Calculated properties

Calculations on AlNbZn2 (P4/mmm) with PET-MAD-S 1.6 (machine-learned potential) yield a bulk modulus B of 127 GPa.
With r²SCAN, we obtain for NpN (neptunium nitride) (P63/mmc) (remark: doubtful) a bulk modulus B of 134 GPa.
Calculations on Pd5Zr3 (P4/mmm) (using the Ti3Pd5 cell parameters) with GGA-PBEsol yield a bulk modulus B of 293 GPa.
Calculations on MgGd3O (R-3m) with r²SCAN yield a bulk modulus B of 68 GPa.
Calculations on CaSnSb2O8 (C2/m) with GGA-PBEsol (remark: doubtful: it relaxed to a cell whose proportions differ from the given one's by over 8%) yield a bulk modulus B of 164 GPa.
With GGA-PBEsol, we obtain for MgVS2 (C2/m) a bulk modulus B of 92 GPa.
With GGA-PBEsol, we obtain for CrS (chromium monosulfide) (P63/mmc) (remark: not the ground state) a bulk modulus B of 92 GPa.
With GGA-PBEsol, we obtain for AlTa2W8 (C2/m) a bulk modulus B of 273 GPa.
Calculations on GaN6Sc4Y (P3m1) (using the YSc4InN6 cell parameters) with HSE yield a bulk modulus B of 172 GPa.
With MACE-MPA-0 (machine-learned potential), we obtain for FeInNa2O4 (P2/m) a bulk modulus B of 99 GPa.
Calculations on GeNZr3 (Cmcm) with r²SCAN yield a bulk modulus B of 166 GPa.
Calculations on L12 LaSn3 (Pm-3m) with GGA-PBEsol yield a bulk modulus B of 63 GPa. In the lab, LaSn3 (Pm-3m) shows a bulk modulus of 51.5 GPa (295 K, from elastic constants of the neutron phonon dispersion).